{"formula": "Rb2FeGe2O6", "sg": "C2221, no. 20", "xc": "PBE+U", "net spin moment [μB per atom]": 0.36}
{"formula": "1T-CrTe2", "sg": "P-3m1", "case": "on the lattice of RhTe2", "measured": "unstrained CrTe2 (P-3m1): saturation moment per atom = 0.5667 μB", "xc": "DFT-LDA", "net spin moment [μB per atom]": 0.85}
{"formula": "MnCo4Ni3", "sg": "P-4m2, no. 115", "case": "under biaxial strain of +1.6% in the (100) plane", "xc": "r2SCAN meta-GGA", "net spin moment [μB per atom]": 1.59}
{"formula": "B2 CoFe", "measured": "saturation moment per atom = 2.5 μB (0 K)", "xc": "AM05", "net spin moment [μB per atom]": 2.22}
{"formula": "C14 Laves phase TiFe2", "sg": "P63/mmc, no. 194", "case": "(0001)-plane biaxial strain: -4.5%, cell clamped out of plane", "xc": "AM05", "net spin moment [μB per atom]": 0.23}
{"formula": "chromium diselenide (CrSe2)", "case": "sheet, +4% in-plane uniaxial strain perpendicular to the shortest lattice vector", "xc": "LDA (VWN)", "net spin moment [μB per atom]": 0.71}
{"formula": "NiCu", "sg": "Pm-3m, no. 221", "case": "pressurized to 12 GPa", "xc": "DFT (PBE)", "net spin moment [μB per atom]": 0.09}
{"formula": "CdCl2-type cobaltous chloride", "sg": "R-3m, no. 166", "case": "+1.6% [11-20] uniaxial strain", "xc": "vdW-DF-C09", "net spin moment [μB per atom]": 1.00}
{"formula": "Gd3AlB", "sg": "Pm-3m, no. 221", "xc": "DFT (PBE)", "net spin moment [μB per atom]": 4.34}
{"formula": "K2AgCoF6", "sg": "Fm-3m, no. 225", "case": "under biaxial strain of +1% in the (001) plane", "xc": "r2SCAN meta-GGA", "remark": "doubtful: the cells may differ in a second way, such as a distortion that only some of them made, so their differences needn't come from the stated change", "net spin moment [μB per atom]": 0.37}
{"formula": "CuZn3O4", "sg": "C2/m", "xc": "DFT-LDA", "net spin moment [μB per atom]": 0.11}
{"formula": "ferrous telluride (FeTe)", "sg": "Cmcm, no. 63", "case": "at the lattice parameters of VTe", "xc": "HSE06 hybrid DFT", "net spin moment [μB per atom]": 0.02}
{"formula": "K2MnPI", "sg": "Ima2", "case": "spins ferromagnetic", "xc": "DFT (PBE)", "net spin moment [μB per atom]": 1.00}
{"formula": "chromium monoantimonide (CrSb)", "sg": "Pnma, no. 62", "case": "pressurized to 10 GPa", "xc": "DFT (PBE)", "net spin moment [μB per atom]": 1.26}
{"formula": "Cu2CdSnO4", "sg": "P-3m1, no. 164", "case": "pressurized to 5 GPa", "xc": "DFT (PBEsol)", "net spin moment [μB per atom]": 0.07}
{"formula": "bcc elemental iron", "sg": "Im-3m, no. 229", "case": "under biaxial strain of +1% in the (001) plane", "measured": "unstrained Fe (bcc, Im-3m): saturation moment per atom = 2.2 μB", "xc": "r2SCAN meta-GGA", "net spin moment [μB per atom]": 2.63}
{"formula": "K4SbNiO5", "sg": "Cm, no. 8", "xc": "PBE+U", "net spin moment [μB per atom]": 0.27}
{"formula": "SrEuAl8", "sg": "Cmmm, no. 65", "xc": "DFT (PBE)", "net spin moment [μB per atom]": 0.69}
{"formula": "CdMnSeTe", "sg": "R3m, no. 160", "case": "ferromagnetic (10-10) planes stacked antiferromagnetically", "xc": "DFT (PBE)", "net spin moment [μB per atom]": 0.00}
{"formula": "Eu3Pd6Ge2", "sg": "Im-3m", "xc": "PBE+U", "net spin moment [μB per atom]": 1.96}
{"formula": "ZrCr2N3", "sg": "Immm, no. 71", "xc": "DFT (PBE)", "net spin moment [μB per atom]": 0.88}
{"formula": "LiCrIrO4", "sg": "P4322", "xc": "r2SCAN meta-GGA", "net spin moment [μB per atom]": 0.00}
{"formula": "Fe2AlB2 MAB phase", "measured": "saturation moment per atom = 0.5 μB (orthorhombic AlFe2B2 type, powder, SQUID magnetometry)", "xc": "DFT (PBE)", "net spin moment [μB per atom]": 0.53}
{"formula": "Sr2InMnGe2", "sg": "Pnma, no. 62", "xc": "DFT (PBE)", "net spin moment [μB per atom]": 0.62}
{"formula": "Fe6Co", "sg": "C2/m, no. 12", "case": "-1.5% [001] uniaxial strain", "xc": "DFT (PBE)", "net spin moment [μB per atom]": 2.30}
{"formula": "CoVAs2", "sg": "Pmn21, no. 31", "xc": "DFT (PBEsol)", "net spin moment [μB per atom]": 0.42}
{"formula": "TiAlO3", "sg": "R3c, no. 161", "xc": "r2SCAN meta-GGA", "net spin moment [μB per atom]": 0.20}
{"formula": "Ca2Cr6P5", "sg": "I4/mmm", "xc": "DFT (PBE)", "net spin moment [μB per atom]": 0.00}
{"formula": "Ti2NbVO8", "sg": "Pmmm, no. 47", "case": "under biaxial strain of -1% in the (100) plane", "xc": "DFT (PBE)", "net spin moment [μB per atom]": 0.14}
{"formula": "CrFeO3", "sg": "R3c, no. 161", "case": "under biaxial strain of +2% in the (0001) plane", "xc": "DFT (PBEsol)", "net spin moment [μB per atom]": 0.00}
{"formula": "FeCoNi2", "sg": "Pmmm", "case": "-3% biaxial strain in the (001) plane", "xc": "revPBE", "net spin moment [μB per atom]": 1.39}
{"formula": "Fe2Co4PbSi", "sg": "R-3m, no. 166", "xc": "RPBE", "net spin moment [μB per atom]": 1.21}